rhombohedral CNbSY (R3m) / r2SCAN meta-GGA / computed E_gap 0.00 eV
Co2AlSi2 (P-3m1), +2.25% shear strain between [11-20] and [0001] / DFT (PBE) / computed E_gap 0.00 eV
rhombohedral BiGe2SbTe5 (R3m), +4.5% shear, axes [11-20] and [0001] / r²SCAN+rVV10 / computed E_gap 0.24 eV
Sn5SeTe4 (I4/mmm) / revTPSS / computed E_gap 0.00 eV
monoclinic GeSi3 (C2/m), under 4 GPa pressure / DFT-LDA / computed E_gap 0.37 eV
rhombohedral BaCl2F2Hg (R-3m) / HSE06@PBE / computed E_gap 4.52 eV
orthorhombic CsP2S6Tl (Imm2), (100)-plane biaxial strain: -2.4% / DFT (PBEsol) / computed E_gap 1.61 eV
orthorhombic S4SnSr2 (Ama2) / DFT (PBEsol) / computed E_gap 2.47 eV
SnGeSi4 (P-1) / DFT (PBEsol) / computed E_gap 0.38 eV
tetragonal AgAl2Co (P4/mmm), (001)-plane biaxial strain: -3.6% / DFT (PBEsol) / computed E_gap 0.00 eV
orthorhombic Ga2S4Zn (Ama2) / HSE06@PBE / computed E_gap 2.44 eV
rhombohedral HgO3Zn2 (R3), (0001)-plane biaxial strain: +3.6% / DFT-LDA / computed E_gap 0.00 eV
cubic SiZr (Pm-3m) / revPBE / computed E_gap 0.00 eV [observed: SiZr (B27, Pnma): band gap 0 eV (metallic, no gap)]
orthorhombic SiTi (Cmmm), +3% (001) biaxial strain, out-of-plane dimension fixed / DFT (PBE) / computed E_gap 0.00 eV [observed: unstrained SiTi (Pnma): band gap 0 eV (metallic, no gap)]
rhombohedral AlGa3O6 (R3) / DFT (PBEsol) / computed E_gap 2.96 eV [observed: Al0.5Ga1.5O3 (alloy, monoclinic beta, C2/m): band gap 5.15 eV (film, XPS energy loss onset)]
monoclinic S5Se3W4 (Pm), (001)-plane biaxial strain: +3% / PBE+D3(BJ) / computed E_gap 0.57 eV
monoclinic Mo2SeTa2Te7 (Pm), +2.25% (001) biaxial strain, out-of-plane dimension fixed / optB88-vdW / computed E_gap 0.00 eV
cuprite (Cu2O), +2% [110] uniaxial strain / GW (G0W0@LDA) / computed E_gap 1.35 eV [observed: unstrained Cu2O (Pn-3m): band gap 2.17 eV (0 K, direct)]
orthorhombic AsNbSbTa (Imm2), under 7.5 GPa pressure / rSCAN / computed E_gap 0.00 eV
orthorhombic InN4Sc3 (Cmmm) / r2SCAN meta-GGA / computed E_gap 1.16 eV
Al5InN6 (P-3m1), +5.4% shear strain between [1-100] and [0001] / GW (G0W0@PBEsol) / computed E_gap 4.11 eV
monoclinic GeNiSiTa (Pm) / optB88-vdW / computed E_gap 0.00 eV
HfSnGe2O8 (I-4) / DFT (PBE) / computed E_gap 2.51 eV
trigonal CSSiZn (P3m1) / GW (G0W0@PBE) / computed E_gap 2.37 eV
orthorhombic AlIn3P2Sb2 (Amm2) / r2SCAN meta-GGA / computed E_gap 0.39 eV
low cristobalite (O2Si), uniaxial strain ∥ [001]: -1.5%, transverse dimensions constant / GLLB-SC / computed E_gap 9.72 eV [observed: unstrained O2Si (phase not stated): band gap 9.0 eV (indirect)]
tetragonal CdTe2Zn (P-4m2) / PBE0 / computed E_gap 2.46 eV
GeTiO3 (Pm-3m) / HSEsol / computed E_gap 3.12 eV
monoclinic Ir2PdPtSi4 (Pm), +1.6% (001) biaxial strain, out-of-plane dimension fixed / optB86b-vdW / computed E_gap 0.00 eV
orthorhombic O4SiSn (Cmmm) / GW (G0W0@PBE) / computed E_gap 4.06 eV
O2Sn, sheet, in-plane uniaxial ε = +2%, ⊥ shortest lattice translation, other dimensions kept constant / HSE06 hybrid DFT / computed E_gap 4.26 eV
trigonal AlSb2Sc (P3m1) / HSE06 hybrid DFT / computed E_gap 1.62 eV